Computed values

## cubic elpasolite Cs2KMnF6
r2SCAN+D3 results
remark: in the listed cell's axes, as a mean over any domains of the calculated I4/mmm structure
elastic modulus C11: 77.4 GPa
elastic modulus C12: 23.2 GPa
elastic modulus C13: 23.2 GPa
elastic modulus C33: 77.4 GPa
elastic modulus C44: 15.7 GPa
elastic modulus C66: 15.7 GPa

## 1T-TiSe2 in P-3m1
AM05 results
remark: without LO-TO splitting
ω_max(Γ): 297 cm^-1

## orthorhombic SmAlO3
HSE06+D3 results
remark: 4f levels left out
calculated VBM–CBM gap: 6.24 eV

## Cs2AgBiBr6 in Fm-3m
B3LYP results
remark: without LO-TO splitting
ω_max(Γ): 162 cm^-1
experiment: highest zone-centre phonon 175 cm⁻¹ (single crystal, Raman spectroscopy at 532 nm)

## Ca2N in R-3m
vdW-DF-cx, Reuss's bound, as under hydrostatic pressure results
bulk modulus B: 34 GPa
experiment: bulk modulus 48.9 GPa (powder, synchrotron XRD in a diamond anvil cell without pressure medium)

## fayalite (Fe2SiO4)
HSE06+D3 results
remark: D3 may have made this false
aggregate shear modulus: 53.5 GPa
E_iso: 143 GPa
isotropic Poisson's ratio: 0.337
elastic modulus C11: 179 GPa
elastic modulus C12: 102 GPa
elastic modulus C13: 103 GPa
experiment: shear modulus 50.7 GPa (fayalite (olivine), single crystal, 298 K, isotropic average from single-crystal moduli, resonance), Young's modulus 141 GPa (296 K, from the bulk modulus and Poisson's ratio measured by Chung), Poisson's ratio 0.336 (300 K, isotropic, derived from measured elastic moduli)

## BaFe2Se3 in Pnma
rev-vdW-DF2 results
calculated min. direct gap: 0.06 eV
experiment: band gap 0.25 eV (single crystal, 300 K, optical conductivity onset from reflectivity)

## Ru2TiGe in Fm-3m
LAK results
E_form: -0.79 eV atom⁻¹

## andradite (Ca3Fe2Si3O12)
vdW-DF-cx results
bulk modulus B: 146 GPa
experiment: bulk modulus 159 GPa (andradite (garnet), single crystal, single-crystal X-ray diffraction)

## Pr3Ga3Ge2O10S3 in P-62c
r2SCAN+D3 results
E_form: -2.38 eV atom⁻¹

## siderite (FeCO3)
r2SCAN0 results
aggregate shear modulus: 48.6 GPa
E_iso: 130 GPa
isotropic Poisson's ratio: 0.334
elastic modulus C11: 238 GPa
elastic modulus C12: 125 GPa
elastic modulus C13: 85.3 GPa
experiment: shear modulus 51 GPa (siderite), Poisson's ratio 0.32 (siderite, isotropic polycrystal average), C11 229 GPa (by Brillouin spectroscopy), C12 112 GPa (by Brillouin spectroscopy), C13 75 GPa (by Brillouin spectroscopy); FeCO3 (siderite, R-3c): Young's modulus 125 GPa (film, 298 K, average, polycrystalline corrosion scale grown on carbon steel, Vickers micro-indentation)

## chalcopyrite CdGeAs2
rev-vdW-DF2 results
unit-cell edge length a: 6.013 Å
lattice constant c: 11.385 Å
experiment: a = 5.945, c = 11.215 Å (tetragonal chalcopyrite, high-resolution XRD)

## Be in P63/mmc
vdW-DF3-opt2 results
volume: 7.8 A^3/atom
experiment: volume 8.11 Å³/atom (diffraction)

## fergusonite LaNbO4 in C2/c
LDA results
electronic dielectric constant: 5.00

## sodalite-type Ca4Al6WO16 in I-43m
PBE0 results
elastic modulus C33: 116 GPa
elastic modulus C44: 56.9 GPa
elastic modulus C66: 56.9 GPa

## delafossite LaCuO2
HSE06+D3 results
unit-cell edge length a: 3.795 Å
lattice constant c: 16.931 Å
experiment: a = 3.833, c = 17.092 Å (delafossite)

## C14 ScMn2
MACE-MPA-0 (a learned potential that was trained on PBE), at its own relaxed structure and not DFT's results
volume: 14.1 A^3/atom

## FeO in Fm-3m
rVV10 results
volume: 9.9 A^3/atom
experiment: volume 10.12 Å³/atom (298 K, diffraction)

## ZnIn2Te4 in I-4
PBEsol results
volume: 32.7 A^3/atom

## BeAlSiO4(OH) in P2_1/c
revPBE+D3 results
static k value: 6.8
experiment: static permittivity 6.64 (a mean over directions, by parallel-plate capacitance, on a single crystal)

## O3-LiVO2
HSE06+D3 results
remark: in its own antiferromagnetic order
net magnetization: 0.00 μ_B/atom

## clinopyroxene LiCrGe2O6 in P2_1/c
vdW-DF2 results
Cr spin magnetic moment ms: 2.33 Bohr magnetons
experiment: ordered moment 2.33 μB (monoclinic pyroxene, low-temperature, powder, for Cr, neutron diffraction)

## tetragonal Fe2B in I4/mcm
vdW-DF3-opt2 results
volume: 8.8 A^3/atom
experiment: volume 9.24 Å³/atom (diffraction)

## K3B6O10Cl in R3m
HSE06 results
calculated min. direct gap: 6.91 eV